Simulation summary

Bi<sub>3</sub>ScS<sub>6</sub> (R-3) by HSE → calculated smallest direct gap 2.37 eV
CaMg2Sb2 (P-3m1) by r²SCAN → calculated smallest direct gap 2.01 eV
MgBeGe<sub>2</sub>As<sub>4</sub> (I-4) by B3LYP → calculated smallest direct gap 1.60 eV, bandgap calculated with spin–orbit coupling (SOC) 1.39 eV, ρ 4.31 g/cc, energy relative to competing phases 38 meV per atom
scheelite PrVO<sub>4</sub> by HSE (remark: 4f levels left out) → calculated smallest direct gap 4.71 eV; vs measured: PrVO4 (I41/amd): band gap 3.06 eV (optical absorption)
PbTi2O6 (C2/m) by HSE → calculated smallest direct gap 2.70 eV, bandgap calculated with spin–orbit coupling (SOC) 2.38 eV, ρ 6.18 g/cc, energy relative to competing phases 33 meV per atom
Ti(NO<sub>3</sub>)<sub>4</sub> (P2<sub>1</sub>/c) by HSE → calculated smallest direct gap 4.72 eV
MgPt<sub>3</sub>O<sub>6</sub> (Cmmm) by HSE → calculated smallest direct gap 1.37 eV
BiNbO<sub>4</sub> (P-1) by HSE → calculated smallest direct gap 3.83 eV, bandgap calculated with spin–orbit coupling (SOC) 3.66 eV; vs measured: band gap 3.36 eV (powder, diffuse reflectance), optical gap 3.36 eV (at an unstated temperature, by diffuse reflectance, on a polycrystal)
Sr2ScSbO6 (P21/c) by HSE → calculated smallest direct gap 5.80 eV, bandgap calculated with spin–orbit coupling (SOC) 5.79 eV, ρ 5.61 g/cc, energy relative to competing phases -83 meV per atom; vs measured: Sr2ScSbO6 (tetragonal): density 5.49 g/cm³
Sc<sub>2</sub>GeTe<sub>4</sub> (C2/m) by r2SCANh → calculated smallest direct gap 1.35 eV, bandgap calculated with spin–orbit coupling (SOC) 0.76 eV, ρ 5.33 g/cc, energy relative to competing phases 56 meV per atom
Ag<sub>2</sub>CdSiSe<sub>2</sub>S<sub>2</sub> (C2) by HSE → calculated smallest direct gap 1.85 eV
AgSbSe (Pnma) by HSE → calculated smallest direct gap 0.63 eV
LiLa4GaO8 (Cmmm) by HSE → calculated smallest direct gap 3.56 eV, ρ 6.87 g/cc, energy relative to competing phases 60 meV per atom
Bi2CdO4 (I41/amd) by HSE → calculated smallest direct gap 4.28 eV, bandgap calculated with spin–orbit coupling (SOC) 4.14 eV, ρ 7.77 g/cc, energy relative to competing phases -17 meV per atom
Ba<sub>3</sub>ZnO<sub>4</sub> (R-3c) by HSE → calculated smallest direct gap 3.49 eV, bandgap calculated with spin–orbit coupling (SOC) 3.45 eV, ρ 6.04 g/cc, energy relative to competing phases 34 meV per atom
Na<sub>2</sub>TlCl<sub>3</sub> (P-3m1) by HSE → calculated smallest direct gap 4.65 eV
Ba<sub>2</sub>SeO<sub>5</sub> (Pnma) by HSE06+D3 → calculated smallest direct gap 4.84 eV, bandgap calculated with spin–orbit coupling (SOC) 4.84 eV, ρ 5.99 g/cc, energy relative to competing phases 35 meV per atom
Ba<sub>4</sub>In<sub>6</sub>O<sub>13</sub> (Iba2) by HSEsol → calculated smallest direct gap 1.68 eV, ρ 6.83 g/cc, energy relative to competing phases 34 meV per atom
InSiO<sub>3</sub> (P-31m) by HSE → calculated smallest direct gap 4.35 eV
Li<sub>2</sub>Ti<sub>2</sub>O<sub>5</sub> (Ccc2) by HSE → calculated smallest direct gap 5.76 eV, ρ 2.54 g/cc, energy relative to competing phases 49 meV per atom; vs measured: Li2Ti2O5 (cubic): density 3.5 g/cm³
CoPd<sub>2</sub>F<sub>9</sub> (P-3) by HSE → calculated smallest direct gap 1.80 eV
AgGe2Te3 (P-1) by HSE → calculated smallest direct gap 1.10 eV
NaPdF<sub>3</sub> (P-1) by HSE → calculated smallest direct gap 2.72 eV
K<sub>2</sub>WO<sub>4</sub> (C2/m) by HSE → calculated smallest direct gap 6.48 eV